DFT (r2SCAN) gives LiCoOS [R3m] (under 8 GPa) a calculated bandgap of 1.23 eV.
HSE06@PBE gives CaCd$_{2}$P$_{2}$ [P$\bar{3}$m1] a calculated bandgap of 1.50 eV. In the lab, it shows a band gap of 1.58 eV (powder, photoluminescence).
r²SCAN+SOC gives Au$_{4}$Al$_{5}$Zn$_{3}$ [P$\bar{4}$2m] a calculated bandgap of 0.00 eV.
r²SCAN+rVV10 gives HfMoC$_{2}$ [R$\bar{3}$m] a calculated bandgap of 0.00 eV.